Calculated properties

ZrSnH4 in R-3m by GGA-PBE -> total density of states (TDOS) at EF 0.308 states/eV per atom
trigonal InGaNAs in P3m1, +2.4% uniaxial strain along [1-100] by GGA-PBEsol -> total density of states (TDOS) at EF 0.363 states/eV per atom, strain energy 1.818 meV atom⁻¹, tension-positive uniaxial stress 1.008 GPa
cubic SrZrFe₄ in F4̄3m, at 16 GPa by GGA-PBE (remark: doubtful) -> total density of states (TDOS) at EF 0.987 states/eV per atom, spin polarisation in the vicinity of the Fermi level -6.71 %
cubic RuSi₂ in Fm3̄m, on the lattice of CoSi2 by r²SCAN -> total density of states (TDOS) at EF 0.629 states/eV per atom
T′-Nd₂CuO₄, -3% biaxial strain in the (001) plane, other dimensions held by GGA-PBE -> total density of states (TDOS) at EF 1.597 states/eV per atom, spin polarisation in the vicinity of the Fermi level 95.26 %, maximum local spin moment 2.756 Bohr magnetons, half-trace of the in-plane stress tensor (compression negative) -14.05 GPa; vs experiment: unstrained Nd2CuO4 (I4/mmm): ordered moment = 1.3 μB (for Nd, 0.4 K, neutron diffraction)
cubic RePdAgIn in F4̄3m, on the lattice of MnPdAgIn by GGA-PBE -> total density of states (TDOS) at EF 0.495 states/eV per atom, average band velocity magnitude at EF 4.958 10⁵ m/s, spin polarisation in the vicinity of the Fermi level 16.74 %, maximum local spin moment 1.860 Bohr magnetons
tetragonal Sr₂NbTiO₆ in P4/mmm, at 12 GPa by GGA-PBEsol -> total density of states (TDOS) at EF 0.191 states/eV per atom
rhombohedral Pt₄SiGe₃ in R3 by GGA-PBE -> total density of states (TDOS) at EF 0.239 states/eV per atom
orthorhombic Fe₂Co₃Ni₃ in Pmmm by r²SCAN -> total density of states (TDOS) at EF 0.658 states/eV per atom, spin polarisation in the vicinity of the Fermi level -62.42 %, maximum local spin moment 3.005 Bohr magnetons
orthorhombic PtNiGeSi in Pmn2₁ by r2SCAN+rVV10 -> total density of states (TDOS) at EF 0.285 states/eV per atom
hexagonal Ta₃Ni₃Ge₂Si in P6̄ by GGA-PBEsol -> total density of states (TDOS) at EF 0.853 states/eV per atom
CoAs6Te2 in P-62m by GGA-PBEsol (remark: doubtful) -> total density of states (TDOS) at EF 0.560 states/eV per atom
cubic FeCoZnSi in F4̄3m, at 6 GPa by GGA-PBE -> total density of states (TDOS) at EF 1.190 states/eV per atom, average band velocity magnitude at EF 2.132 10⁵ m/s, spin polarisation in the vicinity of the Fermi level -70.72 %, maximum local spin moment 2.419 Bohr magnetons
monoclinic Se in C2/m, at 1.5 GPa by PBE+D2 (remark: doubtful: the k-mesh, or the interpolation on it, may be too coarse) -> total density of states (TDOS) at EF 0.092 states/eV per atom
hexagonal Nb₃Co₃Ge₂Si in P6̄2m by GGA-PBEsol -> total density of states (TDOS) at EF 0.713 states/eV per atom, spin polarisation in the vicinity of the Fermi level 6.29 %
1T-PtSSe by PBE+D3(BJ) -> total density of states (TDOS) at EF 0.141 states/eV per atom, G_VRH 47.42 GPa, polycrystalline Young's modulus (Hill) 115.3 GPa, C11 209.9 GPa, C12 63.65 GPa, C13 38.93 GPa
rock-salt TiN in Fm-3m by GGA-PBEsol -> total density of states (TDOS) at EF 0.407 states/eV per atom, average band velocity magnitude at EF 7.346 10⁵ m/s
trigonal PtZnSb₂ in P3̄m1 by PBEsol+SOC -> total density of states (TDOS) at EF 0.414 states/eV per atom, average band velocity magnitude at EF 5.917 10⁵ m/s
TiWAl in P-6m2 by GGA-PBEsol -> total density of states (TDOS) at EF 0.456 states/eV per atom, average band velocity magnitude at EF 5.019 10⁵ m/s
hexagonal WReS₂Se₂ in P6̄m2, at 4 GPa by PBE+D3(BJ) (remark: doubtful) -> total density of states (TDOS) at EF 0.388 states/eV per atom
rhombohedral Al₂PBi in R3̄m, on the lattice of Al2PSb by LDA (VWN)+SOC -> total density of states (TDOS) at EF 0.386 states/eV per atom, average band velocity magnitude at EF 9.189 10⁵ m/s
cubic TaZn₂ in Fd3̄m by optB88-vdW -> total density of states (TDOS) at EF 0.390 states/eV per atom
trigonal ZrNbN₂ in P3m1 by WC -> total density of states (TDOS) at EF 0.833 states/eV per atom, average band velocity magnitude at EF 2.616 10⁵ m/s
monoclinic PtPdIr₂Si₄ in Pm, on the lattice of PtPdNi2Si4 by optB86b-vdW -> total density of states (TDOS) at EF 0.149 states/eV per atom